With DFT (PBEsol), we obtain for TiGeSi2O8 (P3m1) (at 5 GPa) an average electron effective mass of 4.48 m_e. Calculations on BST 50/50 (Amm2) (+1.5% [001] uniaxial strain, lateral dimensions fixed) with DFT (PBE) yield an average electron effective mass of 0.66 m_e. Calculations on monoclinic zirconium oxide (biaxially strained by -1.5% in the (010) plane) with DFT-LDA yield an average electron effective mass of 1.21 m_e. With PW91, we obtain for Ruddlesden-Popper distrontium titanate (I4/mmm) (biaxially strained by +2% in the (110) plane) (remark: doubtful) an average electron effective mass of 0.64 m_e. With DFT (PBE), we obtain for KScSn2O6 (P4/mmm) an average electron effective mass of 0.21 m_e. With DFT (PBEsol), we obtain for Cd3ZnSeTe3 (R3m) (at 0.5 GPa) an average electron effective mass of 0.06 m_e. Calculations on Hf2Zr4Ni3Pt3Ge6 (P-4m2) (under +2.25% shear between [100] and [001]) with r²SCAN+SOC yield an average electron effective mass of 0.63 m_e. Calculations on the gallium scandium nitride GaSc5N6 (Amm2) with LAK yield an average electron effective mass of 0.56 m_e. With GLLB-SC, we obtain for the potassium platinum carbide K2PtC2 (P-3m1) (+3% [11-20] uniaxial strain, lateral dimensions fixed) (remark: doubtful) an average electron effective mass of 0.35 m_e. With DFT (PBEsol), we obtain for Mg3CdZn2O6 (Cm) (+2% biaxial strain in the (001) plane, other dimensions held) an average electron effective mass of 0.23 m_e. Calculations on the lead titanium tin oxide Pb2TiSnO6 (I4mm) ((001) in-plane biaxial strain of +1.5%, no out-of-plane cell relaxation) with revPBE yield an average electron effective mass of 0.89 m_e. With DFT (PBE), we obtain for cubic BZO an average electron effective mass of 0.50 m_e. Calculations on hafnium germanate (Cmmm) with DFT (PBEsol) yield an average electron effective mass of 0.34 m_e. With DFT (PBEsol), we obtain for HgBe3S2Se2 (Pmm2) (biaxially strained by +1% in the (010) plane) an average electron effective mass of 0.25 m_e. Calculations on InGa2AlO6 (R3) (+0.5% biaxial strain in the (0001) plane) with DFT (PBE) yield an average electron effective mass of 0.23 m_e. With DFT-LDA, we obtain for the magnesium zinc oxide MgZn2O3 (Cm) an average electron effective mass of 0.23 m_e. With DFT (PBE), we obtain for InAl2SbAs2 (Imm2) an average electron effective mass of 0.04 m_e. Calculations on TaSbO5 (Cmcm) with mBJ yield an average electron effective mass of 0.44 m_e. With DFT (PBE), we obtain for TlO4I (F-43m) (remark: doubtful) an average electron effective mass of 1.46 m_e. With DFT (PBE), we obtain for trilithium bismuthide (P6_3/mmc) an average electron effective mass of 0.28 m_e. With DFT (PBE), we obtain for SnSiO4 (Pmn2_1) (cell parameters taken from GeSiO4) an average electron effective mass of 0.41 m_e. Calculations on GeSi3O8 (C2/m) (under uniaxial strain of +1% in the [001] direction) with r2SCAN meta-GGA yield an average electron effective mass of 0.48 m_e. With r²SCAN+D4, we obtain for bismuth telluride bromide (Pnma) an average electron effective mass of 0.27 m_e. In the lab, BiTeBr (P3m1) shows an electron mass of 0.16 m_e (in the basal plane, Shubnikov-de Haas oscillations). With PBE+D3(BJ), we obtain for MgZnO2 (P-4m2) (-2.4% biaxial strain in the (110) plane) an average electron effective mass of 0.27 m_e. With DFT-LDA, we obtain for titania(B) (under uniaxial strain of +2.4% in the [010] direction) an average electron effective mass of 2.15 m_e. Experiment gives unstrained TiO2 (anatase, I41/amd) an electron mass of 1 m_e (approximate). With DFT-LDA, we obtain for the sodium lithium yttrium telluride NaLiY2Te4 (Cm) an average electron effective mass of 0.41 m_e. With DFT-LDA, we obtain for CdSnGe2O7 (C2) (biaxially strained by -1.6% in the (001) plane) an average electron effective mass of 0.24 m_e. With WC, we obtain for cubic perovskite lanthanum aluminum oxide an average electron effective mass of 0.56 m_e. Calculations on the copper tantalum niobium sulfide Cu2TaNbS6 (Pmc2_1) (under uniaxial strain of -0.8% in the [010] direction) with DFT (PBE) yield an average electron effective mass of 1.08 m_e. Calculations on Mg2Pb2TeSe3 (R3m) with DFT (PBE) yield an average electron effective mass of 0.52 m_e. With DFT (PBEsol), we obtain for SiGe5N8 (Cc) (biaxially strained by -1.6% in the (001) plane) an average electron effective mass of 0.31 m_e. With DFT (PBE), we obtain for NaLiTa2Se6 (R3) (remark: doubtful) an average electron effective mass of 0.40 m_e.